First-principles data

MACE-MPA-0 (machine-learned potential) run on YPd₂Si [Pnma, No. 62] finished: volume = 17.8 Å³/atom
SevenNet-0 (machine-learned potential) run on GdTaO4 [P2/c] finished: volume = 13.0 Å³/atom; vs experimental value: volume = 12.61 Å³/atom (diffraction)
EAM (force field) run on Fe₅Pt₃PdNi [P4mm, No. 99] finished: volume = 12.5 Å³/atom
EAM (force field) run on Pd₃Ag₄ [Immm, No. 71] finished: volume = 15.9 Å³/atom
DFT (PBEsol) run on In₃GaAl₂As₆ [Cm, No. 8] finished: volume = 25.4 Å³/atom
PET-OMat-S (machine-learned potential) run on chalcopyrite AgAlTe₂ finished: volume = 31.5 Å³/atom; vs experimental value: volume = 29.31 Å³/atom (diffraction)
DFT (PBEsol) run on Zr₂Pt₁₂CuAg [I4/mmm, No. 139] finished: volume = 15.3 Å³/atom
r2SCAN meta-GGA run on Mn₄Rh₄Co₃IrSi₄ [P4̄3m, No. 215] finished: volume = 12.5 Å³/atom
DFT (PBEsol) run on MgCdSc₃Ag [I4/mmm, No. 139] finished: volume = 20.9 Å³/atom
r2SCAN meta-GGA run on V₆Fe₇ [R3̄m, No. 166] (remark: doubtful) finished: volume = 12.3 Å³/atom
rev-vdW-DF2 run on HfTe₃ [P2₁/m, No. 11] finished: volume = 29.9 Å³/atom
DFT (PBEsol) run on B3 MgSe finished: volume = 26.2 Å³/atom